Computed values

At the r2SCAN level, LaTlSeTe (R3m) shows a volume per atom of 35 Å³ per atom.
At the r2SCAN level, orthorhombic Ti₂N₂S (Cmc2₁) (uniaxial [001] strain of -2%) shows a volume per atom of 18 Å³ per atom.
At the vdW-DF3-opt2 level, trigonal PbCdSnTe₃ (P3m1) (ε_biax = +1.2% in the (0001) plane) shows a volume per atom of 32 Å³ per atom.
According to r2SCAN, orthorhombic Cu₃In₂Sn (Amm2) has a volume per atom of 18 Å³ per atom.
At the MACE-MPA-0 (machine-learned potential) level, monoclinic Ta₂Nb₇ (C2/m) (at p = 2 GPa) shows a volume per atom of 18 Å³ per atom.
At the EAM (force field) level, rhombohedral Ti₂Ni₅ (R3̄m) shows a volume per atom of 13 Å³ per atom.
At the r2SCAN level, monoclinic ordered Rb₁.₅K₀.₅CdPb (Pm) shows a volume per atom of 42 Å³ per atom.
At the r2SCAN level, orthorhombic Cs₂PdS₂ (Cmc2₁) shows a volume per atom of 30 Å³ per atom.
According to HSE06, MgC2 (P42/mnm) (-0.75% biaxial strain in the (110) plane) has a volume per atom of 13 Å³ per atom.
At the SevenNet-0 (machine-learned potential) level, tetragonal Y₂Zr₂BiSb (I4mm) shows a volume per atom of 26 Å³ per atom.
According to HSE06, tetragonal CsAuSe₂ (P4/mbm) (at p = 0.5 GPa) has a volume per atom of 33 Å³ per atom.
At the r2SCAN level, KHgF3 (Pm-3m) shows a volume per atom of 18 Å³ per atom. Measurements on KHgF3 (Cmmm) find a volume of 17.15 Å³/atom (diffraction).